Measurements on HfN (Fm-3m) find a work function of 3.7 eV. When the (001) face of δ-HfN (slab thickness = 11.2 Å) is calculated with GGA-PBE, the WF is 2.15 eV.

When the Sb_V defect in a sheet of Se2 V1 (biaxial ε∥ = +1.6%, doping level 1 in 12) is calculated with GGA-PBEsol (remark: not the ground state), the WF is 5.05 eV.

When a nanosheet of Ge1 Se4 Sn1 (#10) (N = 2 layers) is calculated with rev-vdW-DF2 (remark: doubtful), the WF is 5.91 eV.

When the (11-20) surface of BaZrPI (R3m) (6.1 Å film) is calculated with GGA-PBE, the WF is 2.40 eV.

We ran LDA on the (110) face of N2 Ti1 Zr1 (#123) (slab thickness = 4.4 Å) and found that its WF is 2.84 eV.

We ran WC on the (110) face of C2 Nb1 Ta1 (#123) (slab thickness = 11.1 Å) and found that its WF is 3.68 eV.

When the (111) surface of Fe (Im-3m) is measured, the work function is 4.81 eV ((111) face). When the (111) face of bcc Fe (#229) (slab thickness = 4.9 Å) is calculated with GGA-PBE, the WF is 3.98 eV.

We ran rev-vdW-DF2 on a sheet of FePTe3 (C2/m) (2 layers) (remark: doubtful) and found that its WF is 4.84 eV.